First-principles data

According to DFT-r2SCAN, Pd₂Si₃Y₃ (space group Cmcm) has a mean atomic volume of 19.6 Å3/atom. At the DFT-r2SCAN level, F₄MnSn (space group I4₁md) shows a mean atomic volume of 15.8 Å3/atom. According to r²SCAN+rVV10, CCl₃F₃Si (space group C2/m) has a mean atomic volume of 20.1 Å3/atom. Measurements on it find a volume of 21.24 Å³/atom (diffraction). According to DFT-r2SCAN, Cl₃Pt₈Sb₆Te₂ (space group P-3m1) has a mean atomic volume of 26.3 Å3/atom. At the r²SCAN+D4 level, Br₅Cl₃Nb₂ (space group Cc) (spin-unpolarized) shows a mean atomic volume of 27.5 Å3/atom. At the r²SCAN+rVV10 level, Cl₃ISr₂ (space group R3m) shows a mean atomic volume of 32.3 Å3/atom. At the r²SCAN+rVV10 level, Mn₇Sb₈ (space group P-3m1) shows a mean atomic volume of 21.9 Å3/atom. According to r²SCAN+rVV10, cubic double perovskite barium yttrium ruthenium oxide has a mean atomic volume of 14.4 Å3/atom. When it is measured, the volume is 14.50 Å³/atom (diffraction). At the r²SCAN+U level, F₅Li₃Ni (space group Cm) shows a mean atomic volume of 9.5 Å3/atom. At the r²SCAN+rVV10 level, Li₂Se₃Sn (space group Cc) shows a mean atomic volume of 25.2 Å3/atom. Measurements on it find a volume of 25.08 Å³/atom (173 K, diffraction). At the r²SCAN+rVV10 level, Br₆InNa₃ (space group P-31c) shows a mean atomic volume of 29.3 Å3/atom. According to DFT-r2SCAN, GaIrMg₂ (space group F-43m) has a mean atomic volume of 15.6 Å3/atom. According to DFT-r2SCAN, GeLiO₅Sb (space group P-1) has a mean atomic volume of 11.7 Å3/atom. At the r²SCAN+U level, Br₂Cr₂I₇Rb₄ (space group Pm) shows a mean atomic volume of 44.5 Å3/atom. At the DFT-r2SCAN level, Be₂H₅K (space group P6mm) shows a mean atomic volume of 10.7 Å3/atom. At the DFT-r2SCAN level, Gd₅LiN₂Tl₂ (space group P4/mmm) shows a mean atomic volume of 22.0 Å3/atom. According to r²SCAN+rVV10, elpasolite cesium lanthanum lithium bromide has a mean atomic volume of 35.0 Å3/atom. At the DFT-r2SCAN level, PbLu2F8 (space group C2/m) shows a mean atomic volume of 12.9 Å3/atom. According to r²SCAN+rVV10, BaBiLi (space group Pnma) has a mean atomic volume of 32.0 Å3/atom. According to r²SCAN+rVV10, Cl₆NbTl₂V (space group P-3m1) has a mean atomic volume of 24.6 Å3/atom. According to r²SCAN+rVV10, La₃Sb₅Ti (space group P6₃/mcm) has a mean atomic volume of 27.6 Å3/atom. At the DFT-r2SCAN level, V8O (space group P42/mnm) shows a mean atomic volume of 12.4 Å3/atom. At the DFT-r2SCAN level, Ag2RuNbO6 (space group C2) shows a mean atomic volume of 13.5 Å3/atom. According to DFT-r2SCAN, Al₃FO₆Si (space group R3m) has a mean atomic volume of 10.5 Å3/atom. At the DFT-r2SCAN level, cadmium metatantalate (space group P-31m) shows a mean atomic volume of 12.8 Å3/atom. At the DFT-r2SCAN level, CsNa₂Sb (space group Fm-3m) shows a mean atomic volume of 32.8 Å3/atom. According to r²SCAN+U, Fe₂Na₅O₈ (space group Cmm2) has a mean atomic volume of 13.9 Å3/atom. At the DFT-r2SCAN level, BeCr₄GaSi₂ (space group I4/mcm) shows a mean atomic volume of 12.5 Å3/atom. According to DFT-PBE, tetragonal perovskite bismuth cobaltate has a mean atomic volume of 13.5 Å3/atom. At the r²SCAN+D4 level, Hg3F2 (space group Pa-3) shows a mean atomic volume of 22.5 Å3/atom. According to DFT-r2SCAN, CaSnSe2 (space group R-3m) has a mean atomic volume of 27.2 Å3/atom. At the r²SCAN+U level, CrFe₃Mg₂O₈ (space group R-3m) shows a mean atomic volume of 10.7 Å3/atom.